Computed values

CuSrLaTeO6 (F-43m, No. 216) / PBE / density 6.420 g/cm³ / mean distance to the nearest neighbour 2.166 Å / lattice constant a 8.100 Å / mean distance from the Cu site to its 6 nearest neighbours 2.070 Å
SnSSe (P63mc, No. 186), biaxially strained by +0.8% in the (0001) plane / GW (G0W0@PBE) / computed smallest direct gap 1.469 eV
PbSiAs2 (R3m, No. 160) / LDA / density of states within about 0.2 eV of the Fermi level 0.171 states/eV per atom / mean Fermi velocity 3.964 10⁵ m/s
zinc-blende GaBi (F-43m) / PBE (remark: without LO-TO splitting) / highest zone-center phonon frequency 172 cm-1
MgCo2F8 (I422, No. 97) / PBE+U / lattice constant a 6.153 Å / lattice constant c 9.530 Å
tetragonal germanium dioxide, +2.25% shear, axes [110] and [001] / PBEsol / lowest optical phonon at the zone centre (negative if imaginary) 148.7 cm⁻¹
P2TeO8 (C2/m, No. 12) / LDA (remark: doubtful: it includes the strain energy of another functional's geometry) / energy relative to the Pnnm structure 33.82 meV/atom
SnS2 (I4/m), -1.5% uniaxial strain along [001] / LDA / computed band gap 0.30 eV; vs measured: unstrained SnS2 (hexagonal, P-3m1): band gap 2.3 eV
AuAg2Bi2 (Cmce, No. 64), biaxially strained by +2.4% in the (100) plane / PBEsol / volume 22.8 Å³/atom
Mo3Ir (Pmm2, No. 25) / revPBE / density of states within about 0.2 eV of the Fermi level 1.060 states/eV per atom
gamma-TaNO / PBE0@PBE / computed smallest direct gap 4.431 eV; vs measured: smallest direct gap 2.59 eV (powder, optical)
Sn2RuTaO6 (Fm-3m, No. 225) / SevenNet-l3i5 (machine-learned potential) / lowest optical phonon at the zone centre (negative if imaginary) -139.8 cm⁻¹